DFT results

HSE06 hybrid DFT gives BaSb2S4 [C2/m] a calculated E_gap of 0.64 eV.

HSE06 hybrid DFT gives La3O4Cl [P4/mmm, no. 123] a calculated E_gap of 3.92 eV.

r2SCAN+U predicts that Li2CoO3 [Cmc21] has a calculated E_gap of 1.65 eV.

HSE06 hybrid DFT gives Li2TiCl6 [P-31m, no. 162] a calculated E_gap of 3.02 eV.

HSE06 hybrid DFT predicts that Ba2AsI [R-3m, no. 166] has a calculated E_gap of 1.81 eV.

HSE06 hybrid DFT gives LiCaBi [Pnma, no. 62] a calculated E_gap of 1.04 eV.

HSE06 hybrid DFT gives CsMgF3 [P63/mmc, no. 194] a calculated E_gap of 8.95 eV.

r2SCAN+rVV10 predicts that KNbSe2 [P63/mmc, no. 194] has a calculated E_gap of 0.88 eV.

HSE06 hybrid DFT gives Mg4As2Se [R-3m, no. 166] a calculated E_gap of 1.90 eV.

DFT (PBE) predicts that LiIr2Ga [Fm-3m, no. 225] has a calculated E_gap of 0.00 eV.

DD-r2SCANH with spin-orbit coupling gives FrLaO2 [P63/mmc] a calculated E_gap of 5.06 eV.

HSE06 hybrid DFT gives Sr2Mg7As6 [R-3, no. 148] a calculated E_gap of 1.98 eV.

DFT (PBEsol) predicts that Zr2Ag [I4/mmm, no. 139] has a calculated E_gap of 0.00 eV.

Experiment gives Li2MgGeO4 (orthorhombic Pmn2_1, Pmn21) a band gap of 5.47 eV (powder, 300 K, diffuse reflectance spectroscopy). HSE06 hybrid DFT gives Li2MgGeO4 [C2/m] a calculated E_gap of 5.43 eV.

r2SCAN+rVV10 gives La3PSe3 [Pm-3m, no. 221] a calculated E_gap of 0.58 eV.

HSE06 hybrid DFT gives AlGeO3 [P-31m, no. 162] a calculated E_gap of 5.13 eV.

r2SCAN meta-GGA predicts that Li3Cu3N2 [R32, no. 155] has a calculated E_gap of 0.63 eV.

r2SCAN+rVV10 gives K2(BF4)F [C2/c, no. 15] (treated as non-magnetic) a calculated E_gap of 5.94 eV.

HSE06 hybrid DFT predicts that Cs3MoN3 [C2/m] has a calculated E_gap of 2.22 eV.

r2SCAN+rVV10 predicts that Na2SnO2 [P212121, no. 19] has a calculated E_gap of 2.64 eV.

r2SCAN meta-GGA gives HfTaB2P [P3m1, no. 156] a calculated E_gap of 0.00 eV.

HSE06 hybrid DFT gives LiAlO2 [Pna21, no. 33] a calculated E_gap of 6.89 eV.

r2SCAN meta-GGA gives OsPTe [P21/c, no. 14] a calculated E_gap of 1.45 eV.

HSE06 hybrid DFT predicts that Cs3NaGe4 [Cmcm] has a calculated E_gap of 1.59 eV.